[rVV10] ZnSiSe₃ (#8), at 1.5 gigapascals: lattice constant a = 14.42 Å, lattice constant b = 3.600 Å, lattice constant c = 9.037 Å, density = 4.698 g/cm³, mean distance to the nearest neighbour = 2.392 Å, shortest distance from Si to its first shell of neighbours = 2.300 Å
[PBE] Nb3Mo5N8 (Cm): lattice constant a = 9.988 Å, lattice constant b = 5.806 Å, lattice constant c = 5.730 Å, density = 8.700 g/cm³, mean distance to the nearest neighbour = 2.185 Å, β of the conventional cell = 90.13 °
[r2SCAN] Ti₂Ni₂GeSi (#11): lattice constant a = 6.184 Å, lattice constant b = 3.679 Å, lattice constant c = 7.043 Å, density = 6.504 g/cm³, mean distance to the nearest neighbour = 2.407 Å, β of the conventional cell = 90.52 °
[r2SCAN] YSc₄GaN₆ (#8), ε_biax = +0.5% in the (100) plane: lattice constant a = 10.21 Å, lattice constant b = 4.582 Å, lattice constant c = 6.474 Å, density = 4.915 g/cm³, mean distance to the nearest neighbour = 2.188 Å, shortest distance from N to its first shell of neighbours = 2.145 Å
[PBE] SnGeSb₄Te₈ (#12): lattice constant a = 26.51 Å, lattice constant b = 4.309 Å, lattice constant c = 7.663 Å, density = 6.481 g/cm³, mean distance to the nearest neighbour = 2.990 Å, β of the conventional cell = 95.84 °
[PBE+U] double perovskite La₂MnNiO₆ (#14): lattice constant a = 5.538 Å, lattice constant b = 5.554 Å, lattice constant c = 9.574 Å, β of the conventional cell = 125.2 ° [experiment: a = 5.464, b = 5.512 Å (powder X-ray diffraction, on the paper's own axes)]
[PBE] cubic SrNbO₃: lattice constant a = 4.061 Å, density = 5.665 g/cm³, mean distance to the nearest neighbour = 2.199 Å, shortest distance from Sr to its first shell of neighbours = 2.872 Å, longest distance from Sr to its first shell of neighbours = 2.872 Å [experiment: a = 4.023 Å (cubic perovskite)]
[PBE] TiNb₂CN₂ (#107), -0.8% [001] uniaxial strain: lattice constant a = 3.115 Å, lattice constant c = 13.06 Å, density = 7.175 g/cm³, mean distance to the nearest neighbour = 2.141 Å, shortest distance from Nb to its first shell of neighbours = 2.172 Å, longest distance from Nb to its first shell of neighbours = 2.253 Å
[PBEsol] MoTiTe4 (P4/mmm), +1.5% biaxial strain in the (001) plane: lattice constant a = 4.809 Å, lattice constant c = 6.542 Å, density = 7.180 g/cm³, mean distance to the nearest neighbour = 2.898 Å, shortest distance from Ti to its first shell of neighbours = 2.923 Å, longest distance from Ti to its first shell of neighbours = 2.923 Å
[PBEsol] Rb2TeO3 (C2/m), -1% biaxial strain in the (010) plane: lattice constant a = 11.51 Å, lattice constant b = 6.486 Å, lattice constant c = 7.380 Å, density = 4.203 g/cm³, mean distance to the nearest neighbour = 2.208 Å, shortest distance from O to its first shell of neighbours = 1.867 Å
[PBE] Sc₂Ta₂Al₃GaSi₄ (#5), ε_biax = -1% in the (001) plane: lattice constant a = 9.016 Å, lattice constant b = 8.534 Å, lattice constant c = 5.107 Å, density = 6.043 g/cm³, mean distance to the nearest neighbour = 2.662 Å, shortest distance from Ga to its first shell of neighbours = 2.676 Å
[PBE] Hg₂SSe (#156), +0.5% [0001] uniaxial strain: lattice constant a = 4.327 Å, lattice constant c = 7.134 Å, density = 7.353 g/cm³, mean distance to the nearest neighbour = 2.630 Å, shortest distance from Hg to its first shell of neighbours = 2.603 Å, longest distance from Hg to its first shell of neighbours = 2.723 Å